First-principles data

cubic zirconium oxysulfide | MACE-MPA-0 (machine-learned potential) | isotropic shear modulus μ (Hill approximation) 51.82 GPa | Young's modulus (Voigt–Reuss–Hill average) 138.4 GPa | C11 204.2 GPa | C12 108.3 GPa | C44 54.59 GPa | VRH Poisson's ratio 0.336
ZnTiCO (space group R3m) | DFT (PBE) | isotropic shear modulus μ (Hill approximation) 36.21 GPa | Young's modulus (Voigt–Reuss–Hill average) 95.75 GPa | C11 237.1 GPa | C12 132.2 GPa | C13 54.84 GPa | C33 66.54 GPa
iron distannide (space group P4/mmm) | MACE-MPA-0 (machine-learned potential) | isotropic shear modulus μ (Hill approximation) 26.03 GPa | Young's modulus (Voigt–Reuss–Hill average) 66.92 GPa | C11 96.50 GPa | C12 39.54 GPa | C13 15.85 GPa | C33 132.7 GPa
Be2BiI (space group P3m1) | DFT-LDA (remark: doubtful) | isotropic shear modulus μ (Hill approximation) 14.11 GPa | Young's modulus (Voigt–Reuss–Hill average) 36.50 GPa | C11 68.45 GPa | C12 49.27 GPa | C13 2.41 GPa | C33 44.54 GPa
Pb9Si7 (space group Cm) | PET-MAD-S 1.6 (machine-learned potential) | isotropic shear modulus μ (Hill approximation) 20.30 GPa | Young's modulus (Voigt–Reuss–Hill average) 53.09 GPa | VRH Poisson's ratio 0.308 | isotropic aggregate VP 3.275 km s⁻¹ | transverse sound velocity vt of the polycrystalline aggregate 1.726 km s⁻¹ | Debye temperature from elastic constants 182.1 K
In2GaN3 (space group P3m1) | r2SCAN meta-GGA | isotropic shear modulus μ (Hill approximation) 64.45 GPa | Young's modulus (Voigt–Reuss–Hill average) 169.4 GPa | C11 251.5 GPa | C12 102.8 GPa | C13 89.04 GPa
CuGaBr4 (space group C2/m) | DFT-LDA | isotropic shear modulus μ (Hill approximation) 15.73 GPa | Young's modulus (Voigt–Reuss–Hill average) 41.08 GPa | VRH Poisson's ratio 0.306
fcc iron (space group Fm-3m) | PET-OMat-S (machine-learned potential) (remark: not the ground state) | isotropic shear modulus μ (Hill approximation) 99.41 GPa | Young's modulus (Voigt–Reuss–Hill average) 227.2 GPa | C11 165.6 GPa | C12 76.27 GPa | C44 168.4 GPa | VRH Poisson's ratio 0.143; vs experiment: Young's modulus 120 GPa (austenite (fcc), 1185 K, dynamic technique), C11 154 GPa (fcc, 1428 K), C12 122 GPa (γ (fcc), single crystal, 1428 K, adiabatic, approximate), C44 77 GPa (fcc, 1428 K); Fe (bcc, Im-3m): Poisson's ratio 0.293; Fe (α, Im-3m): shear modulus 82 GPa (293 K)
In3P2Sb (space group P3m1) | PBE+D3(BJ) (remark: doubtful: the k-mesh, or the interpolation on it, may be too coarse) | isotropic shear modulus μ (Hill approximation) 19.99 GPa | Young's modulus (Voigt–Reuss–Hill average) 53.50 GPa | C11 82.51 GPa | C12 49.17 GPa | VRH Poisson's ratio 0.338 | Vickers hardness (empirical model) 3.018 GPa
SnGeS2 (space group Pmc21) | rVV10 | isotropic shear modulus μ (Hill approximation) 18.91 GPa | Young's modulus (Voigt–Reuss–Hill average) 47.33 GPa | VRH Poisson's ratio 0.252 | reciprocal of the direction-averaged inverse hole effective mass 0.719 m0
CdZn5Se3Te3 (space group P3m1) | DFT (PBEsol) | isotropic shear modulus μ (Hill approximation) 20.65 GPa | Young's modulus (Voigt–Reuss–Hill average) 54.84 GPa | C11 80.42 GPa | C12 40.92 GPa | C13 32.83 GPa | C33 104.7 GPa
InCu7O4 (space group P2/m) | MACE-MPA-0 (machine-learned potential) | isotropic shear modulus μ (Hill approximation) 9.81 GPa | Young's modulus (Voigt–Reuss–Hill average) 28.06 GPa
Nb2MnCo3 (space group P63/mmc) | PET-OMat-S (machine-learned potential) | isotropic shear modulus μ (Hill approximation) 99.66 GPa | Young's modulus (Voigt–Reuss–Hill average) 255.6 GPa | C11 333.7 GPa | C12 118.8 GPa | C13 122.1 GPa | C33 370.3 GPa
W6PtAl (space group P-4m2) | PET-OMat-S (machine-learned potential) | isotropic shear modulus μ (Hill approximation) 101.5 GPa | Young's modulus (Voigt–Reuss–Hill average) 269.4 GPa | C11 480.4 GPa | C12 155.0 GPa | C13 148.4 GPa | C33 478.6 GPa
Cs3HBr2 (space group P-6m2) | PET-MAD-S 1.6 (machine-learned potential) | isotropic shear modulus μ (Hill approximation) 4.16 GPa | Young's modulus (Voigt–Reuss–Hill average) 11.05 GPa | C11 13.68 GPa | C12 7.55 GPa | C13 7.46 GPa | C33 28.06 GPa
Ga5AlSbAs5 (space group Pm) | GFN1-xTB (tight binding) | isotropic shear modulus μ (Hill approximation) 26.68 GPa | Young's modulus (Voigt–Reuss–Hill average) 69.39 GPa | VRH Poisson's ratio 0.301 | Vickers hardness (empirical model) 4.028 GPa | isotropic aggregate VP 4.352 km s⁻¹ | transverse sound velocity vt of the polycrystalline aggregate 2.324 km s⁻¹
NbTiSi2 (space group Cmmm) | PET-OMAD-S (machine-learned potential) | isotropic shear modulus μ (Hill approximation) 57.58 GPa | Young's modulus (Voigt–Reuss–Hill average) 152.8 GPa | VRH Poisson's ratio 0.327 | isotropic aggregate VP 6.399 km s⁻¹ | transverse sound velocity vt of the polycrystalline aggregate 3.247 km s⁻¹ | Debye temperature from elastic constants 439.6 K
cubic perovskite GeTiO3 | MACE-MPA-0 (machine-learned potential) | isotropic shear modulus μ (Hill approximation) 59.92 GPa | Young's modulus (Voigt–Reuss–Hill average) 159.5 GPa | C11 271.9 GPa | C12 99.65 GPa | C44 46.83 GPa | VRH Poisson's ratio 0.331
cubic perovskite rubidium lead iodide | DFT-LDA | isotropic shear modulus μ (Hill approximation) 8.11 GPa | Young's modulus (Voigt–Reuss–Hill average) 21.54 GPa | C11 52.40 GPa | C12 5.03 GPa | C44 3.17 GPa
Cd4Ga2O7 (space group P6_3/mmc) | SevenNet-l3i5 (machine-learned potential) | isotropic shear modulus μ (Hill approximation) 12.40 GPa | Young's modulus (Voigt–Reuss–Hill average) 35.98 GPa | C11 123.0 GPa | C12 115.7 GPa | C13 103.6 GPa | C33 236.1 GPa
zinc-blende gallium nitride | GFN1-xTB (tight binding) | isotropic shear modulus μ (Hill approximation) 54.43 GPa | Young's modulus (Voigt–Reuss–Hill average) 137.6 GPa | E − EWZ -10.82 meV atom⁻¹ | VRH Poisson's ratio 0.264 | Vickers hardness (empirical model) 8.219 GPa | isotropic aggregate VP 5.616 km s⁻¹; vs experiment: Knoop hardness 1830 kgf/mm² (zincblende); GaN (F-43m): Young's modulus 293 GPa (film, Berkovich nanoindentation); GaN (P63mc): shear modulus 123 GPa (isotropic average of measured elastic constants); GaN (wurtzite, P63mc): Poisson's ratio 0.23, longitudinal speed of sound 8 km/s
GeSi3 (space group P-4m2) | GFN1-xTB (tight binding) | isotropic shear modulus μ (Hill approximation) 42.58 GPa | Young's modulus (Voigt–Reuss–Hill average) 108.7 GPa | C11 143.9 GPa | C12 38.54 GPa | C13 60.23 GPa | C33 123.1 GPa
Cr3TaCN3 (space group P3m1) | PET-OMat-S (machine-learned potential) | isotropic shear modulus μ (Hill approximation) 182.9 GPa | Young's modulus (Voigt–Reuss–Hill average) 449.7 GPa | C11 450.9 GPa | C12 99.96 GPa | C13 198.1 GPa | C33 703.1 GPa
fluorite-type tin dioxide | DFT (PBEsol) | isotropic shear modulus μ (Hill approximation) 53.15 GPa | Young's modulus (Voigt–Reuss–Hill average) 145.2 GPa | C11 448.6 GPa | C12 46.02 GPa | C44 11.70 GPa | VRH Poisson's ratio 0.366; vs experiment: SnO2 (P42/mnm): shear modulus 101.7 GPa, Young's modulus 263 GPa (298 K), Poisson's ratio 0.29 (298 K)
cesium hexaiodostannate double perovskite | r2SCAN meta-GGA | isotropic shear modulus μ (Hill approximation) 5.43 GPa | Young's modulus (Voigt–Reuss–Hill average) 13.82 GPa | C11 14.71 GPa | C12 7.75 GPa | C44 7.32 GPa
C15 Laves phase BaRh2 | MACE-MPA-0 (machine-learned potential) | isotropic shear modulus μ (Hill approximation) 28.49 GPa | Young's modulus (Voigt–Reuss–Hill average) 77.41 GPa | C11 120.8 GPa | C12 76.26 GPa | C44 33.60 GPa | VRH Poisson's ratio 0.358
Ba2PbTiO6 (space group Fm-3m) | DFT (PBEsol) | isotropic shear modulus μ (Hill approximation) 86.27 GPa | Young's modulus (Voigt–Reuss–Hill average) 216.4 GPa | C11 265.3 GPa | C12 87.48 GPa | C44 84.55 GPa | VRH Poisson's ratio 0.254
Ba5Ge3H (space group I4/mcm) | PET-OMAD-S (machine-learned potential) | isotropic shear modulus μ (Hill approximation) 10.52 GPa | Young's modulus (Voigt–Reuss–Hill average) 27.59 GPa | C11 40.85 GPa | C12 15.77 GPa | C13 18.55 GPa | C33 33.29 GPa
In2Al3PAs4 (space group Cm) | MACE-MPA-0 (machine-learned potential) | isotropic shear modulus μ (Hill approximation) 29.23 GPa | Young's modulus (Voigt–Reuss–Hill average) 76.96 GPa | VRH Poisson's ratio 0.317 | Vickers hardness (empirical model) 4.414 GPa | isotropic aggregate VP 5.057 km s⁻¹ | transverse sound velocity vt of the polycrystalline aggregate 2.620 km s⁻¹
GaAlP2 (space group R3m) | PET-OMat-S (machine-learned potential) | isotropic shear modulus μ (Hill approximation) 48.60 GPa | Young's modulus (Voigt–Reuss–Hill average) 120.8 GPa | C11 151.8 GPa | C12 46.36 GPa | C13 37.08 GPa | C33 160.8 GPa
stishovite (silica) | MACE-MPA-0 (machine-learned potential) | isotropic shear modulus μ (Hill approximation) 202.3 GPa | Young's modulus (Voigt–Reuss–Hill average) 489.5 GPa | C11 410.3 GPa | C12 165.8 GPa | C13 193.1 GPa | C33 682.5 GPa; vs experiment: shear modulus 220 GPa (stishovite), Young's modulus 536.2 GPa (single crystal, Hill average of measured single-crystal constants), C11 453 GPa (stishovite (rutile structure), 298 K), C12 211 GPa (stishovite (rutile structure), 298 K), C13 203 GPa (stishovite (rutile structure), 298 K), C33 776 GPa (stishovite (rutile structure), 298 K)
HfSnS2Se2 (space group Pm) | PET-OMAD-S+D3(BJ) (machine-learned potential) | isotropic shear modulus μ (Hill approximation) 24.84 GPa | Young's modulus (Voigt–Reuss–Hill average) 62.40 GPa | VRH Poisson's ratio 0.256